First-principles data

orthorhombic ordered Mg0.75Hg0.25O [Cmmm] by DFT-PBE (remark: doubtful) → ε_∞ (isotropic average) 4.756
gamma-zirconium monohydride [P4_2/mmc] by rev-vdW-DF2 → mean atomic volume 13.1 Å³/atom [lab value: volume 13.01 Å³/atom (diffraction)]